ordered W0.5Mo0.5N (No. 156) was studied in PBEsol, where its lattice constant a equals 2.833 Å and its lattice constant c equals 11.39 Å. Yb4SO3 (No. 221) was studied in PBE, where its lattice constant a equals 5.050 Å and its mean distance from S to its 6 nearest neighbours equals 2.525 Å. A (001) film of Ru2Al3 (about 14 Å thick) was studied in PBEsol, where its lattice constant a equals 3.071 Å, its mean distance to the nearest neighbour equals 2.518 Å and its height between the outermost atoms equals 12.51 Å. Within PBE, ordered Sc0.4In0.2Al0.4N (No. 160) is found to have a lattice constant a of 3.113 Å and a lattice constant c of 37.92 Å. WCr2P3 (P-6m2) was studied in PBEsol, where its lattice constant a equals 3.114 Å, its lattice constant c equals 9.090 Å, its density equals 8.284 g/cm³, its mean distance to the nearest neighbour equals 2.328 Å and its shortest distance between two atoms equals 2.303 Å. Within PBE, O substituting for N (next to 5 Nb and 1 Ti) in TiNb2CN2 (I4mm) (25% O) is found to have a lattice constant a of 3.118 Å, a lattice constant c of 13.19 Å, a mean distance from the doped site to its 6 nearest neighbours of 2.256 Å and a change in volume per atom of 0.665 %. Pb3CdS4 (No. 166) was studied in PBEsol, where its lattice constant a equals 4.085 Å, its lattice constant c equals 39.94 Å, its density equals 7.443 g/cm³, its mean distance to the nearest neighbour equals 2.862 Å and its shortest distance between two atoms equals 2.753 Å. Within PBEsol, ordered AlP0.2As0.8 (No. 8) is found to have a lattice constant a of 13.22 Å, a lattice constant b of 3.988 Å, a lattice constant c of 9.764 Å, a density of 3.451 g/cm³, a mean distance to the nearest neighbour of 2.425 Å and a β of the conventional cell of 119.5 °. Within PBEsol, Al4N3F3 (C2) is found to have a lattice constant a of 9.390 Å, a lattice constant b of 4.603 Å, a lattice constant c of 5.215 Å, a density of 3.528 g/cm³, a mean distance to the nearest neighbour of 1.875 Å and a β of the conventional cell of 120.2 °. HfMoFe2Sb2 (No. 160) was studied in PBEsol, where its lattice constant a equals 4.189 Å, its lattice constant c equals 20.37 Å, its density equals 10.13 g/cm³, its mean distance to the nearest neighbour equals 2.482 Å and its shortest distance between two atoms equals 2.381 Å. Sb2Se25 (No. 5) (well-separated dopants) was studied in PBEsol, where its lattice constant a equals 12.76 Å, its lattice constant b equals 12.43 Å, its lattice constant c equals 8.545 Å and its shortest distance between the two Sb atoms equals 4.115 Å. Within PBEsol, ordered In0.5Ga0.5As (No. 156) is found to have a lattice constant a of 4.140 Å, a lattice constant c of 6.846 Å, a density of 5.465 g/cm³, a mean distance to the nearest neighbour of 2.502 Å and a mean distance from In to its 4 nearest neighbours of 2.599 Å. AgInSSe (No. 160) was studied in PBEsol, where its lattice constant a equals 3.848 Å, its lattice constant c equals 19.07 Å, its density equals 6.800 g/cm³, its mean distance to the nearest neighbour equals 2.706 Å and its shortest distance between two atoms equals 2.675 Å. The Au_Pd defect in Pd2Al3 (No. 12) (biaxial ε_∥ = -1.5% on (11-20), doping level 1/12) was studied in PBEsol, where its lattice constant a equals 7.166 Å, its lattice constant b equals 4.263 Å, its lattice constant c equals 5.086 Å, its mean distance from the doped site to its 11 nearest neighbours equals 2.710 Å and its change in volume per atom equals 0.423 %. Within PBE, gallium sesquioxide (No. 2) is found to have a lattice constant a of 3.088 Å, a lattice constant b of 5.883 Å and a lattice constant c of 6.423 Å. The Ta_Ti defect in TiPtSe4 (No. 164) (sublattice concentration 1/4) was studied in PBE+D3(BJ), where its lattice constant a equals 3.628 Å, its lattice constant c equals 11.00 Å, its mean distance from the doped site to its 6 nearest neighbours equals 2.603 Å and its change in volume per atom equals 1.066 %. Within PBEsol, B2 ZrRu (Pm-3m) is found to have a lattice constant a of 3.232 Å, a density of 9.460 g/cm³, a mean distance to the nearest neighbour of 2.799 Å and a shortest distance between two atoms of 2.799 Å. Experiment gives ZrRu (Pm-3m) a = 3.253 Å (diffraction). The Au_Ni defect (next to 3 Al and 9 Ni) in Ni3Al4 (No. 166) (16.7% Au-doped) was studied in PBEsol, where its lattice constant a equals 2.785 Å, its lattice constant c equals 42.55 Å, its mean distance from the doped site to its 12 nearest neighbours equals 2.747 Å and its change in volume per atom equals 4.671 %. Pb2CdS2Se (No. 156) was studied in PBE, where its lattice constant a equals 4.176 Å and its lattice constant c equals 10.21 Å. The Ga_Ge defect in Co3NiGeSi3 (No. 146) (sublattice concentration 1/4) was studied in PBEsol, where its lattice constant a equals 6.262 Å, its lattice constant c equals 7.773 Å, its mean distance from the doped site to its 13 nearest neighbours equals 2.569 Å and its change in volume per atom equals -0.072 %. Within r2SCAN, the Sb_Se defect (next to 1 Hg and 3 Mg) in ordered Mg0.5Hg0.5Se (No. 156) (5.56% Sb-doped) is found to have a lattice constant a of 4.314 Å, a lattice constant c of 7.023 Å, a mean distance from the doped site to its 4 nearest neighbours of 2.768 Å and a change in volume per atom of 1.344 %. ordered Mg0.625Hg0.375 (No. 193) was studied in PBE, where its lattice constant a equals 8.363 Å and its lattice constant c equals 5.848 Å. In experiments on it, a = 8.26 Å (Mn5Si3 type). Co2PtCu (Pmmm) was studied in PBEsol, where its lattice constant a equals 2.596 Å, its lattice constant b equals 3.645 Å, its lattice constant c equals 5.054 Å, its density equals 13.07 g/cm³, its mean distance to the nearest neighbour equals 2.449 Å and its shortest distance between two atoms equals 2.370 Å. Within r2SCAN, Ge3Si4 (No. 1) is found to have a lattice constant a of 3.912 Å, a lattice constant b of 6.770 Å and a lattice constant c of 11.72 Å. zinc-blende GaSb (F-43m) was studied in PBE, where its lattice constant a equals 6.215 Å, its density equals 5.299 g/cm³, its mean distance to the nearest neighbour equals 2.691 Å and its shortest distance between two atoms equals 2.691 Å. As measured, it has a = 6.13 Å (zincblende) and a density of 5.6 g/cm³ (solid at its melting point). Within rev-vdW-DF2, SnBiSbTe4 (No. 160) is found to have a lattice constant a of 4.404 Å, a lattice constant c of 41.73 Å, a density of 6.821 g/cm³, a mean distance to the nearest neighbour of 3.103 Å and a mean spacing of the layers of 13.91 Å. Hf4Zr4C3N5 (No. 1) was studied in PBEsol, where its lattice constant a equals 3.231 Å, its lattice constant b equals 5.601 Å and its lattice constant c equals 11.20 Å. Within PBE, CsRbClI (R3m) is found to have a lattice constant a of 5.115 Å, a lattice constant c of 25.46 Å, a density of 3.287 g/cm³, a mean distance to the nearest neighbour of 3.545 Å and a shortest distance between two atoms of 3.459 Å. Within PBE+D3(BJ), the Sb_Hf defect in HfSSe (No. 156) (sublattice concentration 1/9) is found to have a lattice constant a of 3.679 Å, a lattice constant c of 5.920 Å, a mean distance from the doped site to its 6 nearest neighbours of 2.683 Å and a change in volume per atom of 1.101 %. In2AlAs2Sb (No. 156) ((0001) biaxial strain ε_∥ = -1.6%, ordered-cell indexing) was studied in PBEsol, where its lattice constant a equals 4.240 Å and its lattice constant c equals 10.70 Å. GaAl3As4 (C2/m) (under -1.2% of biaxial strain in the (11-20) plane) was studied in PBEsol, where its lattice constant a equals 6.411 Å, its lattice constant b equals 3.780 Å and its lattice constant c equals 11.95 Å. NbSi2 (P3112) was studied in PBEsol, where its lattice constant a equals 4.766 Å and its lattice constant c equals 6.570 Å.